{"compound": "AlZrSr2O6", "space_group": "Fm-3m", "method": "LDA", "ΔH_f [eV atom⁻¹]": -3.3}
{"compound": "LaPtGe", "space_group": "I41md", "method": "r2SCAN", "calculated band gap [eV]": 0.0, "lab value": "band gap = 0 eV (a metal, no gap)"}